Computed values

GeHfO4 (space group Cmmm) / SevenNet-0 (machine-learned potential) / min. optical phonon freq. at Γ (imag. as negative) 133.3 cm^-1
AlAuNiTi (space group F-43m) / GGA-PBEsol (remark: without LO-TO splitting) / ω_max(Γ) 273 cm^-1
Li3S3SbTe (space group R3m) / SevenNet-0 (machine-learned potential) / enthalpy of formation -0.73 eV per atom
BaGa2Ni2 (space group C2/m) / r²SCAN / unit-cell parameter a 5.701 angstrom / length of lattice vector b 6.735 angstrom / c 5.938 angstrom / mass per unit volume 6.194 g/cc / mean distance to the closest neighbouring atom 2.524 angstrom / angle β between the conventional lattice vectors a and c 112.0 °
Cu2Sn2Sr (space group C2/m), +1% [001] uniaxial strain / HSE (remark: without LO-TO splitting) / ω_max(Γ) 194 cm^-1
AlVO4 (space group F-43m), at 1.5 GPa / MACE-MPA-0 (machine-learned potential) / mean atomic volume 21.5 Å3/atom
omega-phase Ti, +2.4% uniaxial deformation along [1-100], cell otherwise fixed / HSE (remark: doubtful: the average over energy may be far from the value at the Fermi level itself, and can even change the other way) / near-Fermi-level density of states (DOS, window half-width ≈ 0.2 eV) 0.382 states/eV per atom
B3As2Sb (space group Imm2) / GGA-PBEsol / min. optical phonon freq. at Γ (imag. as negative) 139.2 cm^-1
AlZr4 (space group I4/m) / GGA-PBEsol / enthalpy of formation -0.19 eV per atom
Mg2HgZnTe3Se (space group Pm) / LDA / m_e* 0.10 m0
Cl4PdPtS4 (space group P-1) / HSE06+D3(BJ) / mean atomic volume 20.0 Å3/atom
BiFeO4 (space group Cmmm) / r2SCAN+rVV10 / calculated band-gap energy 0.00 eV
gamma′-Ni3Al (space group Pm-3m) / MACE-MPA-0 (machine-learned potential) / min. optical phonon freq. at Γ (imag. as negative) 180.8 cm^-1
Z-phase CrNTa, +0.5% biaxial strain parallel to (100) / r2SCAN+SOC / mean atomic volume 11.1 Å3/atom
BaBiO6V (space group P312) / r2SCAN+D3(BJ) (remark: without LO-TO splitting) / ω_max(Γ) 676 cm^-1
Ta5Mo (space group C2/m) / PET-OMat-S (machine-learned potential) / Voigt–Reuss–Hill shear modulus 47.82 GPa / E_VRH 132.7 GPa / ν_H 0.387 / longitudinal acoustic velocity (polycrystalline average) 4.089 km s⁻¹ / polycrystalline transverse sound velocity 1.754 km s⁻¹ / θ_D from the mean sound velocity 225.9 K
CdGaSbTe (space group R3m), +2.25% biaxial strain parallel to (0001) / optB88-vdW / mean atomic volume 34.6 Å3/atom
MgS4W (space group P2/c) / r2SCANh / mean atomic volume 20.4 Å3/atom
TiO2(B) (space group C2/m) / GGA-PBEsol (remark: without LO-TO splitting) / ω_max(Γ) 837 cm^-1; vs experiment: TiO2 (C2/m): highest zone-centre phonon 857 cm⁻¹ (nanostructure, Raman spectroscopy)
InMg4Sn (space group P4/mmm) / r²SCAN / near-Fermi-level density of states (DOS, window half-width ≈ 0.2 eV) 0.303 states/eV per atom
CsF6GaRb2 (space group P-1) / DD-r2SCANH / calculated band-gap energy 11.47 eV
Au5Ta (space group C2/m), +3% biaxial strain parallel to (001) / r²SCAN / near-Fermi-level density of states (DOS, window half-width ≈ 0.2 eV) 0.485 states/eV per atom / strain energy 15.63 meV/atom / average in-plane stress (σ_xx + σ_yy)/2 (tensile > 0) 4.549 GPa
Au2BiCl6Tl (space group R-3) / GGA-PBEsol / mean atomic volume 30.5 Å3/atom
Cl2IRb (space group R-3m) / LDA (VWN) / calculated direct band gap 2.429 eV
KLiTe (space group P6_3/mmc) / GGA-PBEsol / θ_D from the mean sound velocity 222.1 K
CsNi2O4Rb3 (space group Amm2) / r2SCAN50 / mean atomic volume 23.3 Å3/atom
BaCu3Ni2 (space group P6/mmm) / HSE / mean atomic volume 16.0 Å3/atom
Ag2Br6Sn (space group R-3), at 4 gigapascals / SevenNet-0+D3(BJ) (machine-learned potential) / min. optical phonon freq. at Γ (imag. as negative) 24.67 cm^-1
InLaSi2 (space group P-3m1), -4.5% (11-20) biaxial strain, out-of-plane dimension fixed / PET-OMAD-S (machine-learned potential) / strain energy 48.77 meV/atom / average in-plane stress (σ_xx + σ_yy)/2 (tensile > 0) -8.636 GPa
Au2GeZn (space group Fm-3m) / rev-vdW-DF2 (remark: without LO-TO splitting) / ω_max(Γ) 107 cm^-1
BaCaGaPd (space group R3m) / WC (remark: doubtful: it includes the strain energy of another functional's geometry) / enthalpy of formation -0.53 eV per atom
TaPdGe (space group P-6m2) / LDA / calculated band-gap energy 0.00 eV